Simulation summary

When PrOI(001) deposited on Si(100) is calculated with r²SCAN+rVV10, the work of separation per unit area is 0.262 J/m², the shortest film–substrate distance is 2.98 Å and the interfacial dipole shift is -0.553 eV.

When the NaCl(100)/Sr3As4(110) heterojunction is calculated with r²SCAN+rVV10 with HSE06 band edges, the valence band discontinuity ΔE_v (positive if higher in NaCl) is -4.03 eV and the conduction band discontinuity ΔE_c (positive if higher in NaCl) is 1.53 eV.

We ran DFT (r2SCAN) on pyrochlore Y2Ti2O7 and found that its ΔH_f is -3.65 eV/atom. When it is measured, the formation enthalpy is -3870 kJ/mol, or -3.65 eV/atom (powder, 298.15 K, oxide melt solution calorimetry).

We ran r²SCAN+rVV10 on the Bi(0001)/AlF3(11−20) interface and found that its interface distance d_int is 1.99 Å.

We ran r²SCAN+rVV10 with HSE06 band edges on the Pt(100)/1L WS2 contact (remark: this method failed a lab check: a barrier's change between two contacts, against spectra) and found that its Schottky barrier Φ_n is 1.05 eV and its Schottky barrier Φ_p is 1.02 eV.

We ran r²SCAN+rVV10 with HSE06 band edges on the ScB2(11-20)/FeS2(100) interface (remark: this method failed a lab check: a barrier's change between two metals on one substrate) and found that its Schottky barrier Φ_n is 0.313 eV and its Schottky barrier Φ_p is 1.93 eV.

When Cmc21 MoP2(010) on Pa-3 MgSe2(100) is calculated with r²SCAN+rVV10, the shortest film–substrate distance is 2.35 Å and the interfacial dipole shift is 0.143 eV.

When I4/mmm In(001) on Pm-3m VRh3(100), fit 2 is calculated with r²SCAN+rVV10, the work of separation per unit area is 3.25 J/m², the shortest film–substrate distance is 2.66 Å and the work function difference (In minus VRh3) is -0.587 eV.